1. Ba3La3InO9 (space group R3): r2SCAN (remark: doubtful) hole mass (harmonic mean over directions) 2.233 m_e
2. Zr2GeC MAX phase (space group P63/mmc), +2.25% biaxial strain in the (0001) plane: r2SCAN calculated band gap 0.0 eV
3. CBr3F3Ge (space group C2/m), under 2 GPa: HSE06+D3 calculated smallest direct gap 4.699 eV, hole mass (harmonic mean over directions) 1.647 m_e
4. NaCd2GaO4 (space group I-42m): PBEsol hole mass (harmonic mean over directions) 0.584 m_e, shear modulus (Hill average) 20.93 GPa, Young's modulus (Hill average) 57.86 GPa, elastic constant C11 132.0 GPa, elastic constant C12 78.27 GPa
5. MoSn2SSe5 (space group P3m1): r2SCAN+rVV10 energy of formation -0.4 eV/atom
6. MgSc3S (space group Cmmm): MACE-MPA-0 (machine-learned potential) volume 23 Å³/atom
7. In6GaN7 (space group R3): SevenNet-l3i5+D3(BJ) (machine-learned potential) bulk modulus 137 GPa
8. C20H8S2 (space group P21/c), under 6 GPa: r2SCAN+D3(BJ) volume 9 Å³/atom; vs observed: C20H8S2 (P21/c) at ambient pressure: volume = 10.75 Å³/atom (173 K, diffraction)
9. Rb2CdGeSe4 (space group I-4), +1.5% [100]/[001] shear strain: HSE06 calculated band gap 2.5 eV
10. SC16 GaAs, +1% [110] uniaxial strain: GFN1-xTB (tight binding) energy relative to the unstrained cell 0.556 meV/atom, uniaxial stress, positive in tension 0.790 GPa
11. FeCo4In5 (space group P4/mmm): r2SCAN density of states within about 0.2 eV of the Fermi level 0.571 states/eV per atom, spin polarisation near the Fermi level -38.73 %, largest spin moment on one atom 2.881 μB
12. Rb2KAs (space group P63/mmc): HSE06 calculated smallest direct gap 0.597 eV